Calculated properties

With DFT-PBE, we obtain for Pd2CaO4 in I41/a a cell volume per atom of 12.5 Å³ per atom.
With DFT-PBE, we obtain for BaF2 in I4/mmm a cell volume per atom of 17.4 Å³ per atom. In the lab, BaF2 (Fm-3m) shows a volume of 19.86 Å³/atom (diffraction).
With DFT-r2SCAN, we obtain for Na5NiO2S in P4/mmm a cell volume per atom of 18.4 Å³ per atom. In the lab, it shows a volume of 18.99 Å³/atom (diffraction).
Calculations on W2Co2NiSi in Cmcm with DFT-r2SCAN yield a cell volume per atom of 12.1 Å³ per atom.
Calculations on CrB2O6 in I-42m with DFT-r2SCAN yield a cell volume per atom of 14.6 Å³ per atom.
With DFT-r2SCAN, we obtain for WNiP in Pnma a cell volume per atom of 12.2 Å³ per atom.
With DFT-r2SCAN, we obtain for Cs3Fe4(PO4)4 in P1 a cell volume per atom of 17.1 Å³ per atom.
Calculations on AuRbF4 in I4/mcm with DFT-r2SCAN yield a cell volume per atom of 19.0 Å³ per atom. Measurements on AuRbF4 (I4/mcm) find a volume of 18.86 Å³/atom (diffraction).
With DFT-r2SCAN, we obtain for Ba3Ir4Pb4 in I-43m a cell volume per atom of 26.9 Å³ per atom.
Calculations on Ti3B2S2 in P-6m2 with DFT-PBE yield a cell volume per atom of 12.0 Å³ per atom.
Calculations on Th6CuGe2 in I4/mcm with DFT-r2SCAN yield a cell volume per atom of 27.1 Å³ per atom.
Calculations on ZrCo2 in R-3m with DFT-r2SCAN yield a cell volume per atom of 14.0 Å³ per atom. In experiments on ZrCo2 (Fd-3m), the volume is 13.89 Å³/atom (diffraction).